When CaGdZn₂Ge₂ (#164) is calculated with r²SCAN, the volume per atom is 21.2 Å³/atom. When LaBiMoO₆ (#54) is calculated with r²SCAN+U, the volume per atom is 14.6 Å³/atom. We ran r²SCAN+rVV10 on ThTl₂Po₃ (#12) and found that its volume per atom is 38.8 Å³/atom. We ran HSE06 on La₂GaAlO₆ (#148) and found that its volume per atom is 11.3 Å³/atom. When Na₂Tl₃GaO₄ (#1) is calculated with r²SCAN, the volume per atom is 19.2 Å³/atom. We ran r²SCAN+rVV10 on LaPdAsO₆ (#149) and found that its volume per atom is 12.7 Å³/atom. When CoCr2O6 (P42/mnm) is calculated with r²SCAN+U, the volume per atom is 9.2 Å³/atom. When RbBe₂F₅ (#150) is calculated with r²SCAN, the volume per atom is 14.4 Å³/atom. When RbBe2F5 (P1) is measured, the volume is 14.31 Å³/atom (diffraction). When RbKFe₄O₇ (#186) is calculated with r²SCAN, the volume per atom is 15.1 Å³/atom. When thiogallate-type CdAl₂Se₄ is calculated with HSE06, the volume per atom is 26.2 Å³/atom. When CdAl2Se4 (I-4) is measured, the volume is 25.20 Å³/atom (diffraction). We ran r²SCAN on Na₂Al₂Ti₃O₉ (#164) and found that its volume per atom is 12.3 Å³/atom. When RbSc(CO3)2 (R-3m) (no spin) is calculated with r²SCAN, the volume per atom is 13.4 Å³/atom.